Calculated properties

OsIn₃ [P4₂/mnm]; DFT-LDA; directional harmonic mean hole mass ⟨1/mh*⟩⁻¹: 0.353 m_0
Y₃Cu₂Al [P4/mmm]; rev-vdW-DF2; E_form: -0.35 eV atom⁻¹
YAsTe [P4/nmm]; rev-vdW-DF2; DOS within ~0.2 eV of EF: 0.352 states/eV per atom
CoIn₄ [I4/mmm]; LDA (VWN); DOS within ~0.4 eV of EF: 0.780 states/eV per atom
TaNbAs₂O₁₀ [Amm2]; SevenNet-0 (machine-learned potential); lowest optical-branch frequency at the BZ center (negative for an imaginary mode): 42.70 cm⁻¹
BeCdSe₂ [Cm], -1.5% biaxial strain in the (010) plane; mBEEF; cell volume per atom: 22.0 A^3/atom
MgZn3S4 [P-4m2]; HSE06 hybrid DFT; computed band gap Eg: 3.60 eV [observed: Zn0.75Mg0.25S (alloy, P63mc): band gap = 3.95 eV (film, 300 K, optical transmission)]
KCoO2 [P4/nmm]; r²SCAN+rVV10 (remark: not the ground state); E_form: -1.46 eV atom⁻¹